compound, symmetry, system, method, remark, result, observed
tetragonal InCuHgSiS₄, "I4̄, No. 82", at the lattice parameters of AgCuHgSiS₄, GGA-PBEsol, -, density of states within about 0.2 eV of the Fermi level 0.446 states/eV per atom, -
Nb3Rh, Pm-3n, +0.75% biaxial strain in the (001) plane, r²SCAN-L, -, "density of states within about 0.2 eV of the Fermi level 0.741 states/eV per atom; energy relative to the unstrained cell 2.347 meV/atom; mean in-plane stress, positive in tension 3.126 GPa", -
monoclinic Pd₂CuZn, "C2/m, No. 12", -, PBEsol+SOC, -, density of states within about 0.2 eV of the Fermi level 0.438 states/eV per atom, -
PtNi5, P-6m2, -, revTPSS, -, density of states within about 0.2 eV of the Fermi level 1.923 states/eV per atom; spin polarisation near the Fermi level -81.64 %; largest spin moment on one atom 0.739 μB, -
cubic PtCuAl₂, "Fm3̄m, No. 225", -, BLYP, -, density of states within about 0.2 eV of the Fermi level 0.216 states/eV per atom; mean Fermi velocity 11.87 10⁵ m/s, -
orthorhombic NiPt₃Co₄, "C222, No. 21", -, GGA-PBEsol, -, density of states within about 0.2 eV of the Fermi level 1.122 states/eV per atom; spin polarisation near the Fermi level -63.78 %; shear modulus (Hill average) 104.7 GPa; Young's modulus (Hill average) 275.3 GPa; largest spin moment on one atom 1.825 μB; Poisson's ratio (Hill average) 0.315, -
tetragonal Bi₂O₂Te, "I4/mmm, No. 139", +1.6% equibiaxial strain in (001), TM, -, "density of states within about 0.2 eV of the Fermi level 0.055 states/eV per atom; energy relative to the unstrained cell 4.897 meV/atom; mean in-plane stress, positive in tension 2.628 GPa", -
TaMo2, Fd-3m, -, TPSS, -, density of states within about 0.2 eV of the Fermi level 1.041 states/eV per atom, -
tetragonal CaAuNiGe₂, "I4̄m2, No. 119", -, r²SCAN+rVV10, -, density of states within about 0.2 eV of the Fermi level 0.525 states/eV per atom, -
rhombohedral Lu₂AsTe, "R3m, No. 160", -, GGA-PBEsol, -, density of states within about 0.2 eV of the Fermi level 0.447 states/eV per atom; mean Fermi velocity 4.329 10⁵ m/s; shear modulus (Hill average) 49.62 GPa; Young's modulus (Hill average) 122.9 GPa; elastic constant C11 131.6 GPa; elastic constant C12 45.67 GPa, -
orthorhombic Ti₂CuB₂, "Cmmm, No. 65", -, rev-vdW-DF2, -, density of states within about 0.2 eV of the Fermi level 0.429 states/eV per atom, -
trigonal LiZrSe₂, "P3̄m1, No. 164", -, HSE06, -, density of states within about 0.2 eV of the Fermi level 0.342 states/eV per atom; mean Fermi velocity 6.126 10⁵ m/s, -
tetragonal Y₂HfGa₅, "I4mm, No. 107", -, r²SCAN, -, density of states within about 0.2 eV of the Fermi level 0.419 states/eV per atom, -
Pd5Zn2Cu, I4/mmm, -, BEEF-vdW, doubtful, density of states within about 0.2 eV of the Fermi level 0.338 states/eV per atom, -
face-centered cubic Ag, -, "+3% biaxial strain parallel to (111), zero out-of-plane strain", r²SCAN, -, "density of states within about 0.2 eV of the Fermi level 0.268 states/eV per atom; mean Fermi velocity 14.51 10⁵ m/s; Drude plasma energy (mean over directions) 9.119 eV; Drude plasma energy (in the basal plane) 9.084 eV; Drude plasma energy (along c) 9.189 eV; resistivity times mean free path, ρλ (mean over directions) 8.815 10⁻¹⁶ Ω m²", "unstrained Ag (Fm-3m): plasma energy = 9.01 eV (Drude fit by eye to infrared optical constants), plasma energy = 9.1 eV (Drude model parameter), plasma energy = 9.2 eV (Drude fit with constant interband permittivity)"
Ti₂InC MAX phase, -, "-2.25% [0001] uniaxial strain, lateral dimensions fixed", HSE06, -, "density of states within about 0.2 eV of the Fermi level 0.220 states/eV per atom; energy relative to the unstrained cell 6.958 meV/atom; uniaxial stress, positive in tension -6.731 GPa", -
V2Cu3Zn, P4/mmm, -, r²SCAN+rVV10, -, density of states within about 0.2 eV of the Fermi level 0.823 states/eV per atom, -
NbW, Fd-3m, -, HSE06, -, density of states within about 0.2 eV of the Fermi level 0.624 states/eV per atom; mean Fermi velocity 7.742 10⁵ m/s, -
Fe4HfSi3, P4/mmm, -, r²SCAN-L, -, density of states within about 0.2 eV of the Fermi level 0.356 states/eV per atom, -
hexagonal Sr₂NiCuSb₂, "P6̄m2, No. 187", -2.4% equibiaxial strain in (0001), r²SCAN, -, "density of states within about 0.2 eV of the Fermi level 0.385 states/eV per atom; energy relative to the unstrained cell 15.24 meV/atom; mean in-plane stress, positive in tension -4.239 GPa", -
tetragonal Mn₂FeAl₃, "P4/mmm, No. 123", strained +2.25% in shear between [001] and [110], r²SCAN, -, density of states within about 0.2 eV of the Fermi level 0.489 states/eV per atom; spin polarisation near the Fermi level -34.82 %; largest spin moment on one atom 2.768 μB; energy relative to the unstrained cell 29.00 meV/atom; shear stress 2.768 GPa, -
monoclinic MgSn₂, "C2/m, No. 12", at the lattice parameters of InSn₂, MS-PBEl, -, density of states within about 0.2 eV of the Fermi level 0.546 states/eV per atom; mean Fermi velocity 9.908 10⁵ m/s, -
LaZn2Sb, P4/mmm, -, vdW-DF-C09, -, density of states within about 0.2 eV of the Fermi level 0.444 states/eV per atom; mean Fermi velocity 5.826 10⁵ m/s, -
orthorhombic SrCaPd₂Zn, "Imm2, No. 44", -, r²SCAN, -, density of states within about 0.2 eV of the Fermi level 0.403 states/eV per atom, -
SrSnP, P4/nmm, -, HSE12s, -, density of states within about 0.2 eV of the Fermi level 0.233 states/eV per atom, -
tetragonal Mo₂VRh, "P4/mmm, No. 123", at the lattice parameters of Ta₂VRh, GGA-PBEsol, -, "density of states within about 0.2 eV of the Fermi level 1.147 states/eV per atom; mean Fermi velocity 2.852 10⁵ m/s; Drude plasma energy (mean over directions) 4.841 eV; Drude plasma energy (in the basal plane) 4.910 eV; Drude plasma energy (along c) 4.702 eV; resistivity times mean free path, ρλ (mean over directions) 8.273 10⁻¹⁶ Ω m²", -
rhombohedral PtNiSi₄, "R3̄m, No. 166", -, OFR2, -, density of states within about 0.2 eV of the Fermi level 0.319 states/eV per atom, -
monoclinic Al₂BiSbTe₄, "P2/m, No. 10", at a pressure of 3 GPa, HSE06, -, density of states within about 0.2 eV of the Fermi level 0.364 states/eV per atom, -
tetragonal Fe₆ZnGe, "P4/mmm, No. 123", -, HSE06, doubtful: it relaxed to a cell whose proportions differ from the given one's by over 8%, density of states within about 0.2 eV of the Fermi level 0.404 states/eV per atom; spin polarisation near the Fermi level -30.87 %; largest spin moment on one atom 3.075 μB, -
tetragonal Cu₃WAs₂, "P4̄m2, No. 115", -, LDA, -, density of states within about 0.2 eV of the Fermi level 0.300 states/eV per atom, -
trigonal MgPd₃Au₂, "P3̄m1, No. 164", at the lattice parameters of MgPd₃Cu₂, r²SCAN+rVV10, -, density of states within about 0.2 eV of the Fermi level 0.182 states/eV per atom, -
tetragonal Ti₂Pt, "I4/mmm, No. 139", -, LDA, -, "density of states within about 0.2 eV of the Fermi level 0.631 states/eV per atom; mean Fermi velocity 4.485 10⁵ m/s; Drude plasma energy (mean over directions) 5.068 eV; Drude plasma energy (in the basal plane) 5.411 eV; Drude plasma energy (along c) 4.301 eV; resistivity times mean free path, ρλ (mean over directions) 10.46 10⁻¹⁶ Ω m²", -